Relaxed structures from a DFT study of interstitial Mn in La2O3 (P-3m1)

They can include metastable forms and reference structures, such as a clean host or a free molecule. Learned potentials proposed many of the starting structures, and made any amorphous part.

A periodic cell (La24MnO36, charge -4, net moment 3 μB), relaxed in DD-RSH-CAM with forces of up to 0.11 eV/Å left:
61
Lattice="7.8705 0 -6.1266 -3.9353 6.8161 -6.1266 3.9353 6.8161 6.1266" pbc="T T T"
O 5.966 5.61 -8.49
O 2.086 5.889 -7.78
La 6.037 7.83 -7.687
O 3.943 9.059 -7.727
La 3.961 4.568 -7.646
La 1.701 8.128 -7.638
O 6.307 9.851 -6.275
O -0.208 7.132 -6.19
O 6.133 3.451 -6.145
O 4.366 6.496 -6.057
O 7.813 0.395 -6.023
O 2.36 3.362 -6.027
La 4.116 8.744 -5.203
O 3.996 11.211 -5.013
La 2.152 5.507 -4.706
La -2.08 5.774 -4.693
La 3.864 2.179 -4.568
La 7.9 2.328 -4.616
La 0.132 9.061 -4.626
La 7.814 9.197 -4.568
La 6.007 5.586 -4.541
O -0.005 4.589 -4.374
La 5.775 12.616 -4.34
O 2.117 7.734 -4.238
O 4.068 4.533 -3.867
O 5.944 7.794 -3.916
O -2 8.008 -3.916
O 7.809 11.538 -3.947
O 5.972 1.309 -3.811
O 7.936 4.501 -3.743
Mn 3.987 10.323 -3.228
O -0.063 2.373 -2.377
O 1.944 5.653 -2.351
O 0.091 8.871 -2.295
O 3.717 2.445 -2.222
O 7.998 9.136 -2.183
O 5.968 5.746 -1.955
O 9.885 5.667 -2.021
O 1.702 12.64 -1.823
La 2.091 7.94 -1.722
La 1.87 1.242 -1.588
La 0.019 4.555 -1.595
O 4.037 9.194 -1.617
La 3.931 4.647 -1.454
La 9.912 7.955 -1.482
La 6.06 8.086 -1.525
La 0.018 11.127 -1.541
La 7.909 4.638 -1.331
La 3.847 11.76 -1.15
O 5.482 3.358 -0.102
O -0.036 6.596 -0.072
O 3.556 6.755 -0.055
O 1.764 3.527 -0.037
O 8.02 7.08 -0.024
O 1.708 10.21 0.126
La 3.785 9.051 1.358
La 1.938 5.686 1.542
La 5.935 5.569 1.742
O 5.712 7.901 2.039
O 3.847 4.524 2.184
O 1.919 7.912 2.175

A periodic cell (La24MnO36, charge -4, net moment 5 μB), relaxed in DD-RSH-CAM:
61
Lattice="7.8705 0 -6.1266 -3.9353 6.8161 -6.1266 3.9353 6.8161 6.1266" pbc="T T T"
O 6.017 5.61 -8.457
La 3.942 4.58 -7.587
La 6.067 7.834 -7.628
O 3.915 9.03 -7.566
La 1.702 8.144 -7.488
O 1.993 5.877 -7.337
O -0.574 7.172 -6.216
O 6.272 10.019 -6.249
O 7.878 0.321 -6.096
O 6.146 3.331 -6.126
O 2.534 3.296 -6.027
O 4.525 6.479 -6.04
La 4.193 8.644 -5.085
O 1.958 7.774 -4.93
La 2.25 5.508 -4.769
O 3.873 11.147 -4.807
O 0.036 4.621 -4.692
La 0.01 9.072 -4.669
La 3.951 2.149 -4.579
La 7.858 2.281 -4.62
La -2.116 5.817 -4.63
La 7.866 9.297 -4.551
La 6.065 5.588 -4.466
La 5.739 12.566 -4.416
O 6.163 7.814 -3.971
O 4.155 4.446 -3.899
O -2.065 8.041 -3.8
O 7.754 11.611 -3.844
O 6.026 1.163 -3.725
O 7.95 4.404 -3.685
Mn 3.941 10.232 -3.064
O -0.063 2.432 -2.444
O 1.859 5.673 -2.407
O 0.132 8.855 -2.286
O 3.731 2.391 -2.231
O 8.021 9.154 -2.185
O 1.722 12.654 -2.158
O 9.882 5.692 -2.098
O 6.065 5.754 -1.934
La 1.822 1.248 -1.664
La 2.146 7.9 -1.708
La 3.936 4.687 -1.551
La 6.028 8.11 -1.593
La 0.02 11.169 -1.579
La 0.028 4.555 -1.51
La 9.916 7.97 -1.538
La 7.964 4.599 -1.29
O 4.014 9.319 -1.319
La 3.694 11.823 -1.046
O 5.353 3.542 -0.103
O 1.741 3.506 -0.004
O 0.01 6.515 -0.034
O 3.618 6.689 -0.016
O 8.204 6.961 0.014
O 1.614 10.447 0.12
La 3.857 9.054 1.288
La 1.906 5.681 1.536
La 5.793 5.541 1.591
O 5.756 7.898 1.93
O 1.94 7.959 2.096
O 3.801 4.497 2.183

A periodic cell (La24MnO36, charge -4, net moment 1 μB), relaxed in DD-RSH-CAM:
61
Lattice="7.8705 0 -6.1266 -3.9353 6.8161 -6.1266 3.9353 6.8161 6.1266" pbc="T T T"
O 6.007 5.608 -8.454
La 3.93 4.58 -7.597
La 6.057 7.833 -7.626
O 3.92 9.036 -7.605
La 1.711 8.14 -7.486
O 1.989 5.878 -7.34
O -0.56 7.173 -6.207
O 6.282 10.016 -6.248
O 7.855 0.324 -6.069
O 6.145 3.335 -6.106
O 2.516 3.299 -6.022
O 4.511 6.477 -6.05
La 4.175 8.668 -5.084
O 1.963 7.771 -4.927
O 3.909 11.119 -4.866
La 2.24 5.511 -4.772
O 0.031 4.616 -4.652
La 0.024 9.071 -4.658
La 3.944 2.151 -4.587
La 7.847 2.274 -4.597
La -2.107 5.819 -4.632
La 7.876 9.291 -4.562
La 6.068 5.58 -4.493
La 5.747 12.553 -4.453
O 6.176 7.805 -4.007
O 4.145 4.462 -3.894
O 7.757 11.611 -3.852
O -2.055 8.043 -3.803
O 6.002 1.141 -3.724
O 7.957 4.412 -3.696
Mn 3.939 10.232 -3.064
O -0.071 2.424 -2.433
O 1.885 5.696 -2.407
O 0.129 8.854 -2.278
O 3.742 2.374 -2.236
O 8.015 9.153 -2.187
O 9.874 5.695 -2.091
O 1.71 12.663 -2.122
O 6.047 5.769 -1.968
La 2.138 7.915 -1.67
La 1.818 1.256 -1.636
La 5.995 8.13 -1.627
La 0.011 11.175 -1.568
La 0.04 4.562 -1.533
La 3.942 4.685 -1.543
La 9.91 7.969 -1.539
La 7.946 4.607 -1.299
O 3.979 9.348 -1.262
La 3.711 11.799 -1.047
O 5.371 3.538 -0.108
O 0.033 6.513 -0.061
O 1.741 3.502 -0.024
O 3.63 6.688 -0.019
O 8.193 6.962 0.018
O 1.605 10.449 0.118
La 3.876 9.045 1.297
La 1.912 5.682 1.537
La 5.826 5.521 1.624
O 5.774 7.883 1.965
O 1.948 7.956 2.088
O 3.807 4.498 2.184

A periodic cell (La24MnO36, charge +5, net moment 4 μB), relaxed in HSE06:
61
Lattice="7.8705 0 -6.1266 -3.9353 6.8161 -6.1266 3.9353 6.8161 6.1266" pbc="T T T"
Mn 3.94 6.798 -9.041
O 2.478 5.977 -8.051
O 5.353 5.962 -8.037
O 3.956 8.454 -8.029
La 1.767 8.082 -7.271
La 3.896 4.311 -7.208
La 6.114 8.036 -7.218
O 7.819 6.641 -6.173
O 2.09 10.242 -6.169
O 5.907 3.354 -6.131
O -0.034 6.841 -6.12
O 5.943 10.254 -6.129
O 3.919 6.807 -5.793
La 7.875 2.306 -5.053
La -1.947 5.641 -5.088
La 5.846 12.49 -5.048
La 4.023 2.155 -4.536
La 1.879 5.637 -4.525
La 5.973 5.637 -4.519
La -0.156 9.037 -4.53
La 3.911 9.154 -4.526
La 7.899 9.257 -4.514
O 3.925 4.501 -4.038
O -0.188 4.624 -3.97
O 1.924 7.963 -3.995
O 5.932 7.97 -4.024
O 4.073 11.454 -3.96
O 6.399 0.854 -3.879
O 7.871 4.345 -3.945
O -2.48 7.629 -3.896
O 7.861 11.94 -3.905
O 3.969 2.256 -2.242
O -0.047 2.369 -2.236
O 1.885 5.623 -2.163
O 5.962 5.635 -2.155
O 9.751 5.596 -2.224
O -0.057 9.037 -2.225
O 7.839 9.149 -2.213
O 3.921 9.159 -2.159
O 2.063 12.466 -2.2
La 1.896 1.163 -1.684
La 9.829 7.889 -1.68
La 0.028 11.381 -1.677
La 7.854 4.336 -1.632
La -0.198 4.647 -1.649
La 4.111 11.442 -1.645
La 3.901 4.566 -1.54
La 1.988 7.944 -1.533
La 5.877 7.918 -1.535
O 3.918 6.8 -0.127
O 5.781 10.306 -0.04
O 2.038 3.236 0.061
O 7.951 6.949 0.058
O 1.783 10.219 0.06
La 1.932 5.637 1.449
La 3.896 9.116 1.443
La 5.926 5.669 1.452
O 3.953 4.517 2.08
O 1.914 7.93 2.072
O 5.888 7.971 2.072
O 3.91 6.823 5.756

A periodic cell (La24MnO36, charge -5, net moment 4 μB), relaxed in HSE06 with forces of up to 0.14 eV/Å left:
61
Lattice="7.8705 0 -6.1266 -3.9353 6.8161 -6.1266 3.9353 6.8161 6.1266" pbc="T T T"
O 5.954 5.517 -8.364
O 1.898 5.682 -8.143
O 4.007 9.079 -7.945
La 6.014 7.729 -7.675
La 3.93 4.559 -7.56
La 1.952 7.926 -7.619
O -0.412 6.731 -6.269
O 4.344 6.585 -6.247
O 7.849 0.143 -6.101
O 5.942 3.267 -6.149
O 7.847 6.321 -6.109
O 5.828 10.765 -6.087
O 2.382 3.442 -5.995
O 2.012 7.951 -5.311
La 4.103 9.28 -5.143
La -0.089 9.02 -4.901
La 3.952 2.278 -4.626
La 7.87 2.282 -4.601
La -1.89 5.724 -4.593
La 5.951 5.801 -4.62
La 7.972 9.336 -4.643
La 5.9 12.583 -4.561
La 2.095 5.734 -4.44
O 6.025 8.196 -4.14
O 0.139 4.482 -4.037
O 5.938 1.21 -3.878
O 4.101 4.516 -3.915
O -2.006 8.064 -3.87
O 4.033 11.385 -3.911
O 7.829 11.507 -3.852
O 7.85 4.472 -3.848
Mn 2.294 8.62 -3.401
O -0.034 2.197 -2.255
O 9.891 5.762 -2.284
O 6.031 5.909 -2.246
O 7.908 9.114 -2.207
O 1.81 12.498 -2.248
O 3.914 2.273 -2.043
O 2.022 5.437 -2.044
La 5.832 8.091 -1.708
La 1.901 1.089 -1.557
La 0.03 4.456 -1.554
La 4.107 4.639 -1.559
La 7.916 4.692 -1.508
La 9.829 7.963 -1.545
La 0.001 11.211 -1.52
La 3.723 11.344 -1.509
La 1.904 7.738 -1.057
O 3.97 9.12 -0.877
O -0.15 8.997 -0.844
O 5.977 3.833 -0.189
O 8.067 6.886 -0.042
O 1.763 3.244 0.07
O 3.969 6.393 0.163
O 1.838 10.681 0.16
La 4.047 9.076 1.436
La 1.951 5.579 1.506
La 5.811 5.481 1.552
O 1.976 7.965 1.912
O 5.954 7.888 2.127
O 3.738 4.302 2.212

A periodic cell (La24MnO36, net moment 3 μB), relaxed in HSE06 with forces of up to 0.13 eV/Å left:
61
Lattice="7.8705 0 -6.1266 -3.9353 6.8161 -6.1266 3.9353 6.8161 6.1266" pbc="T T T"
Mn 3.929 6.896 -9.225
O 2.016 5.715 -8.311
O 5.869 5.724 -8.301
O 3.929 8.963 -8.304
La 3.944 4.492 -7.58
La 1.874 7.984 -7.562
La 5.993 7.998 -7.565
O 5.908 10.231 -6.154
O 5.887 3.406 -6.14
O -0.013 6.798 -6.148
O 3.929 6.785 -5.978
La 7.861 2.355 -4.754
La -1.885 5.639 -4.709
La 5.827 12.452 -4.71
La 3.979 2.226 -4.614
La 2.009 5.683 -4.608
La 5.868 5.7 -4.608
La 3.922 9.043 -4.612
La -0.067 9.076 -4.606
La 7.898 9.147 -4.603
O 5.968 1.082 -3.97
O 0.033 4.538 -3.952
O 3.942 4.507 -3.959
O 7.853 4.556 -3.965
O -2.042 7.908 -3.972
O 1.934 7.959 -3.976
O 5.93 7.969 -3.982
O 3.922 11.326 -3.973
O 7.877 11.464 -3.97
O -0.001 2.3 -2.176
O 3.904 2.266 -2.2
O 1.977 5.69 -2.183
O 5.894 5.679 -2.189
O 9.805 5.662 -2.192
O 0.02 9.114 -2.201
O 3.943 9.07 -2.196
O 7.884 9.085 -2.204
O 1.999 12.473 -2.209
La 1.935 1.104 -1.558
La 7.841 4.469 -1.563
La 9.855 7.934 -1.554
La 0.008 11.402 -1.556
La 3.988 11.356 -1.556
La 3.927 4.535 -1.525
La -0.023 4.583 -1.549
La 5.917 7.946 -1.528
La 1.976 7.956 -1.523
O 5.897 3.42 -0.056
O 1.991 3.423 0.007
O 0.042 6.836 -0.042
O 3.944 6.832 -0.016
O 7.851 6.829 0.016
O 1.982 10.208 0.024
O 5.888 10.203 -0.041
La 1.952 5.692 1.49
La 5.905 5.667 1.478
La 3.955 9.086 1.491
O 3.925 4.552 2.141
O 5.905 7.934 2.152
O 1.979 7.956 2.161
O 3.934 6.805 5.944

A periodic cell (La24MnO36, charge +1, net moment 4 μB), relaxed in HSE06:
61
Lattice="7.8705 0 -6.1266 -3.9353 6.8161 -6.1266 3.9353 6.8161 6.1266" pbc="T T T"
O 2.027 5.636 -8.343
O 3.91 9.12 -8.312
O 6.074 5.772 -7.825
La 4.026 4.579 -7.708
La 1.933 7.928 -7.669
La 5.77 8.116 -7.432
O 0.05 6.877 -6.275
O 5.895 10.283 -6.218
O 5.978 3.244 -6.146
O 1.891 3.459 -6.113
O 3.808 6.923 -6.14
La -2.114 5.594 -5.166
La 3.976 2.272 -4.675
La 2.022 5.658 -4.698
La 5.968 5.701 -4.688
La -0.03 9.134 -4.713
La 7.884 2.177 -4.578
La 3.83 9.071 -4.593
La 7.941 9.06 -4.587
La 5.91 12.473 -4.643
O 7.891 4.516 -4.075
O 3.991 4.572 -4.072
O 5.877 7.978 -4.065
O 5.89 1.092 -3.964
O -0.098 4.682 -3.951
O -1.947 7.784 -3.955
O 1.878 7.92 -3.965
O 3.914 11.361 -3.973
O 7.98 11.409 -3.969
Mn -0.571 6.498 -3.165
O 3.953 2.324 -2.269
O 5.923 5.719 -2.273
O 0.062 2.282 -2.203
O 1.943 5.618 -2.197
O 9.812 5.68 -2.234
O -0.102 9.01 -2.23
O 3.909 9.064 -2.212
O 7.857 9.117 -2.156
O 1.951 12.464 -2.044
La 2.044 1.16 -1.621
La 3.969 4.583 -1.597
La 7.856 4.596 -1.568
La 5.885 7.958 -1.562
La -0.084 11.291 -1.626
La 4.003 11.338 -1.595
La 1.921 7.926 -1.512
La 9.869 7.954 -1.503
La 0.112 4.369 -1.311
O 3.974 6.784 -0.053
O 2.005 3.299 -0.043
O 5.839 3.452 -0.002
O 7.85 6.767 -0.046
O 11.683 6.811 -0.009
O 1.944 10.1 -0.017
O 0.223 6.949 0.194
La 5.893 5.688 1.473
La 1.984 5.767 1.503
La 3.951 9.173 1.51
O 3.944 4.539 2.149
O 5.923 7.95 2.118
O 2.046 8.001 2.235

A periodic cell (La24MnO36, charge -3, net moment 4 μB), relaxed in HSE06 with forces of up to 0.11 eV/Å left:
61
Lattice="7.8705 0 -6.1266 -3.9353 6.8161 -6.1266 3.9353 6.8161 6.1266" pbc="T T T"
O 5.943 5.499 -8.36
O 1.857 5.706 -8.059
O 4.003 9.045 -7.979
La 1.923 7.995 -7.692
La 6.024 7.694 -7.641
La 3.913 4.509 -7.535
O 4.347 6.578 -6.199
O -0.49 6.889 -6.199
O 2.303 3.266 -6.117
O 5.968 3.277 -6.12
O 5.771 10.723 -6.044
O 2.007 7.941 -5.396
La 4.166 9.003 -5.256
La 0.007 9.003 -4.837
La 7.911 2.247 -4.559
La 3.927 2.27 -4.614
La 6.01 5.689 -4.641
La -2.004 5.782 -4.56
La 7.968 9.343 -4.637
La 2.138 5.843 -4.438
La 5.726 12.424 -4.428
O 0.14 4.552 -4.192
O 6.04 8.105 -4.207
O 5.921 1.126 -3.955
O 4.055 4.525 -3.966
O 7.912 4.444 -3.841
O -1.901 8.095 -3.795
O 7.743 11.508 -3.781
O 3.931 10.95 -3.656
Mn 2.739 9.342 -2.966
O -0.153 2.168 -2.362
O 9.903 5.811 -2.283
O 6.039 5.88 -2.272
O 7.958 9.029 -2.198
O 1.89 12.546 -2.247
O 3.911 2.316 -2.124
O 1.995 5.491 -2.097
La 5.769 8.089 -1.747
La 1.865 1.152 -1.565
La 0.014 4.406 -1.614
La 4.116 4.657 -1.574
La 7.923 4.678 -1.496
La 0.039 11.253 -1.518
La 9.857 7.934 -1.362
La 3.759 11.558 -1.21
La 1.835 7.638 -1.056
O 3.774 9.201 -1.102
O -0.131 8.987 -0.884
O 5.964 3.822 -0.162
O -0.026 6.237 -0.058
O 0.045 0.225 0.017
O 1.781 3.243 0.041
O 4.083 6.475 0.076
O 7.982 6.664 0.141
O 1.73 10.807 0.174
La 4.06 9.082 1.35
La 1.978 5.538 1.512
La 5.862 5.577 1.515
O 1.974 7.942 1.512
O 5.928 7.927 2.122
O 3.843 4.341 2.185

A periodic cell (La24MnO36, charge +5, atomic moments summing to 3.7 μB), relaxed in r2SCAN:
61
Lattice="7.8705 0 -6.1266 -3.9353 6.8161 -6.1266 3.9353 6.8161 6.1266" pbc="T T T"
Mn 3.938 6.799 -9.347
O 2.457 5.946 -8.377
O 5.389 5.953 -8.376
O 3.963 8.505 -8.381
La 3.912 4.491 -7.178
La 1.922 7.985 -7.246
La 5.946 7.957 -7.183
O 1.882 3.524 -6.189
O 7.777 6.653 -6.194
O 2.116 10.199 -6.196
O 5.9 3.451 -6.147
O 0.058 6.79 -6.135
O 5.858 10.2 -6.142
O 3.917 6.815 -5.79
La -1.788 5.531 -5.077
La 7.87 2.484 -5.029
La 5.694 12.417 -5.046
La 4.076 2.153 -4.505
La 1.996 5.659 -4.472
La 5.895 5.724 -4.462
La -0.189 8.986 -4.509
La 3.872 9.052 -4.473
La 7.869 9.296 -4.498
O 6.385 0.861 -4.175
O -2.494 7.613 -4.245
O 7.855 11.952 -4.231
O 3.951 4.434 -3.938
O 7.874 4.475 -3.905
O -0.076 4.553 -3.929
O 1.852 7.976 -3.909
O 5.969 8.021 -3.931
O 3.972 11.4 -3.929
O 4.065 2.186 -2.182
O -0.173 8.978 -2.182
O 7.847 9.274 -2.174
O -0.019 2.309 -2.146
O 1.949 5.639 -2.094
O 5.918 5.681 -2.085
O 9.793 5.652 -2.131
O 3.901 9.105 -2.092
O 2.01 12.46 -2.112
La 1.992 1.167 -1.609
La 7.826 4.389 -1.598
La -0.133 4.648 -1.615
La 9.762 7.979 -1.615
La -0.005 11.285 -1.611
La 4.099 11.398 -1.622
La 3.932 4.502 -1.455
La 1.915 7.949 -1.454
La 5.913 7.978 -1.454
O 2.046 3.312 0.027
O 7.88 6.937 0.015
O 1.829 10.161 0.026
O 3.917 6.804 0.093
La 1.965 5.696 1.5
La 5.862 5.666 1.504
La 3.936 9.053 1.495
O 3.932 4.458 2.14
O 1.879 7.976 2.138
O 5.946 7.974 2.142
O 3.898 6.817 5.791

A periodic cell (La24MnO36, charge +2, net moment 5 μB), relaxed in HSE06 with forces of up to 0.14 eV/Å left:
61
Lattice="7.8705 0 -6.1266 -3.9353 6.8161 -6.1266 3.9353 6.8161 6.1266" pbc="T T T"
O 2.008 5.659 -8.294
O 3.975 9.059 -8.298
O 6.152 5.624 -7.954
La 4.03 4.547 -7.726
La 1.889 7.983 -7.669
La 5.832 7.979 -7.423
O 0.033 7.047 -6.352
O 5.843 10.205 -6.168
O 7.762 0.098 -6.09
O 5.877 3.24 -6.109
O 2.055 3.441 -6.134
O 3.956 6.826 -6.106
O 7.958 6.929 -5.92
La -2.21 5.584 -5.244
La 2.09 5.68 -4.827
La 3.95 2.294 -4.677
La -0.007 9.071 -4.704
La 5.898 5.724 -4.564
La 3.896 9.097 -4.557
La 7.898 9.055 -4.59
La 5.849 12.495 -4.618
La 7.919 2.071 -4.489
O -0.141 4.77 -4.435
O 7.881 4.449 -4.153
O 1.956 7.925 -3.992
O 7.917 11.418 -4.009
O 5.895 1.107 -3.931
O 3.915 4.615 -3.949
O -1.804 7.568 -3.89
O 5.859 7.973 -3.937
O 3.884 11.379 -3.915
Mn -0.305 6.28 -3.097
O 3.924 2.35 -2.303
O 1.523 5.675 -2.282
O 0.022 2.415 -2.188
O 5.9 5.686 -2.197
O 9.786 5.664 -2.19
O -0.075 8.975 -2.218
O 7.866 9.092 -2.171
O 3.931 9.109 -2.133
O 1.902 12.459 -1.98
La 2.02 1.198 -1.628
La 3.889 4.578 -1.552
La -0.118 11.215 -1.634
La 7.83 4.539 -1.525
La 1.964 7.954 -1.476
La 5.907 7.972 -1.504
La 9.857 7.965 -1.488
La 3.994 11.376 -1.53
La 0.025 4.315 -0.895
O 5.833 3.466 -0.055
O 3.794 6.7 -0.113
O 2.062 3.253 -0.02
O 7.848 6.756 0.008
O 1.814 10.083 -0.031
La 5.876 5.668 1.506
La 3.909 9.223 1.548
La 1.987 5.779 1.562
O 5.842 7.944 2.094
O 3.924 4.519 2.166
O 2.051 7.999 2.24

A periodic cell (La24MnO36, charge +5, atomic moments summing to 3.7 μB), relaxed in r2SCAN with forces of up to 0.12 eV/Å left:
61
Lattice="7.8705 0 -6.1266 -3.9353 6.8161 -6.1266 3.9353 6.8161 6.1266" pbc="T T T"
Mn 3.939 6.799 -9.051
O 2.466 5.972 -8.064
O 5.367 5.957 -8.054
O 3.956 8.47 -8.043
La 1.774 8.078 -7.255
La 3.897 4.325 -7.192
La 6.106 8.029 -7.201
O 7.831 6.645 -6.167
O 2.081 10.249 -6.164
O 5.91 3.358 -6.134
O -0.034 6.839 -6.122
O 5.94 10.254 -6.131
O 3.921 6.808 -5.807
La 7.873 2.312 -5.06
La -1.941 5.64 -5.095
La 5.84 12.485 -5.054
La 4.033 2.149 -4.539
La 1.896 5.644 -4.536
La 5.959 5.647 -4.529
La -0.167 9.031 -4.531
La 3.908 9.135 -4.536
La 7.897 9.268 -4.516
O 3.926 4.49 -4.032
O -0.182 4.624 -3.977
O 1.913 7.969 -3.989
O 5.941 7.975 -4.017
O 4.072 11.447 -3.966
O 6.386 0.861 -3.882
O 7.868 4.348 -3.949
O -2.47 7.637 -3.9
O 7.862 11.929 -3.908
O 3.971 2.251 -2.236
O -0.047 2.368 -2.235
O 1.891 5.627 -2.161
O 5.954 5.637 -2.151
O 9.751 5.596 -2.22
O -0.062 9.035 -2.217
O 3.922 9.151 -2.154
O 7.841 9.156 -2.206
O 2.064 12.465 -2.197
La 1.9 1.164 -1.679
La 9.824 7.893 -1.675
La 0.028 11.376 -1.672
La 7.849 4.341 -1.628
La -0.19 4.649 -1.648
La 4.111 11.435 -1.643
La 3.9 4.56 -1.522
La 1.983 7.946 -1.516
La 5.883 7.92 -1.518
O 3.918 6.799 -0.117
O 7.939 6.942 0.049
O 5.782 10.296 -0.035
O 2.037 3.252 0.053
O 1.795 10.214 0.052
La 1.928 5.64 1.44
La 5.926 5.661 1.441
La 3.902 9.117 1.432
O 3.949 4.514 2.078
O 1.913 7.934 2.07
O 5.892 7.968 2.069
O 3.91 6.822 5.768
